Task: estimate the HSE06 result for CsAu(IO3)4 in I-4.
Answer: theoretical band-gap energy 3.3 eV
Measurements on CsAu(IO3)4 (C2) find a band gap of 2.6 eV.

Q: What does r2SCAN+rVV10 give for TlPb2Cl2F5 in C2/m?
A: The theoretical band-gap energy is 1.9 eV.

Task: estimate the the Wannier-Mott model (on r2SCAN's masses and permittivity) result for Mg2GeO4 in Fd-3m.
Answer: exciton binding energy Eb (Wannier–Mott model) 0.346 eV and Wannier-Mott exciton radius 6.6 Å

Q: What does VASP (HSE06 on PBE+U geometries) give for the Hg point defect in the Al12Ga21In3N36 host?
A: The T_peak (DLTS) is 474 K, the optical emission energy Eem is 2.25 eV and the coefficient of radiative electron capture is 0.255 10⁻¹³ cm³/s.

Q: What does r2SCAN give for AcBeGe in I41md?
A: The E_f is -0.5 eV atom⁻¹.

Q: What does r2SCAN+rVV10 give for Cs2LiScBr6 in R-3m?
A: The net magnetization is 0.0 μB/atom.

Q: What does our DFT code (r2SCAN) give for 550 °C-annealed GaAs with a GaP content of 15% and beryllium doping of 10^19.3 cm⁻³ (growth conditions: 1000 °C, anion share 0.6, 10^−1 bar hydrogen)?
A: The log10 of the hole concentration in cm⁻³ is 19.30 and the chemical-potential supersaturation is -0.844 eV.

Q: What does HSE06 give for HfCl4 in P2/c?
A: The theoretical band-gap energy is 5.2 eV.

Q: What does our DFT code (r2SCAN, Freysoldt) give for three-coordinated vacancy adjacent to two Sn dopants in the polar phase of HfO2 (Δμ(O) = −2 eV)?
A: The adiabatic detrapping energy of the first captured electron is 2.90 eV, the optical trap depth E_opt for the first electron is 4.33 eV and the binding energy (BE) is 0.473 eV.

Q: What does r2SCAN give for ScMg2 in P-3m1 (remark: the magnetic order is undecided)?
A: The largest local moment is 0.34 μ_B, the saturation magnetization is 0.09 T, the Fermi-level spin polarization magnitude is 10 % and the energy of the lowest non-ferromagnetic order relative to the ferromagnetic state is 2 meV per magnetic atom.

Task: estimate the HSE06 result for TlSbO2 in C2/m.
Answer: theoretical direct band gap 3.25 eV

Task: estimate the r2SCAN result for Ir6Ga2B in Fm-3m.
Answer: mean atomic volume 14 Å³/atom